Calculated properties

* MnFeO3(OH) in Pm, #6: r²SCAN+rVV10 incompressibility 186 GPa
* LiWOF2 in P1, #1: r²SCAN+rVV10 density ρ 7.56 g/cm³, decomposition energy (negative if stable) 398 meV per atom, cohesion energy 5.14 eV/atom
* Na7Bi3O10 in C2, #5: r²SCAN average volume per atom 13 Å^3/atom
* BaRu2O6 in Fm-3m: r²SCAN+rVV10 magnetization M 0.0 μB per atom
* RbNaMn2O4 in Pmn2_1, #31: r²SCAN+U+rVV10 average volume per atom 12 Å^3/atom
* KAlS2 in P2_12_12_1, #19: HSEsol magnetization M 0.0 μB per atom
* LiSc2CoSi2 in P-62m: GGA-PBEsol isochoric thermal pressure coefficient γV at 300 K calculated with PBEsol 3.30 MPa/K
* RbAgMnF6 in F-43m, #216: r²SCAN+U E_form -2.5 eV/atom
* TbMnMoO6 in C2/m, #12: r²SCAN+U (remark: 4f moments left out) magnetization M 0.0 μB per atom
* LiMn6Ge4Bi2 in Amm2, #38: r²SCAN magnetization M 0.0 μB per atom
* KIOF4 in P1, #1: r²SCAN magnetization M 0.0 μB per atom
* LiV3O4 in C2/m, #12: r²SCAN+U theoretical Eg (direct) 0.22 eV
* erbium oxyselenide (Er2O2Se) in P-3m1, #164: GGA-PBE (remark: 4f moments left out) magnetization M 0.0 μB per atom
* GdTi6Sn4 in R-3m, #166: r²SCAN E_form -0.5 eV/atom
* LiNbCo2H6 in Fm-3m, no spin: r²SCAN rigidity modulus 45 GPa, E-modulus 123 GPa
* yttrium orthoborate (YBO3) in C222_1, #20: HSE theoretical Eg (direct) 6.43 eV
* Ba2BiScO6 in C2/m, #12: GGA-PBE density ρ 6.86 g/cm³, decomposition energy (negative if stable) -69 meV per atom, cohesion energy 5.32 eV/atom
* K2ZnTe2 in I4/mmm: r²SCAN E_form -0.9 eV/atom
* Rh2MnPb in Fm-3m, #225, transition: Curie: PBE linear response, Monte Carlo Curie temperature from linear response 410 K; vs observed: Curie temperature = 338 K
* K2PtC2 in P-3m1: r²SCAN average volume per atom 24 Å^3/atom
* NaCl-type plutonium phosphide: r²SCAN average volume per atom 23 Å^3/atom; vs observed: volume = 22.71 Å³/atom (diffraction)
* ordered CaBr0.5Cl1.5 in P2_1/m, #11: r²SCAN+rVV10 E_form -2.7 eV/atom
* K2SnTe5 in I4/mcm: HSEsol magnetization M 0.0 μB per atom
* Mn6FeAlSi2 in I4/m, #87: r²SCAN EFM − E_min (minimum over collinear and non-collinear orders) 147 meV per magnetic atom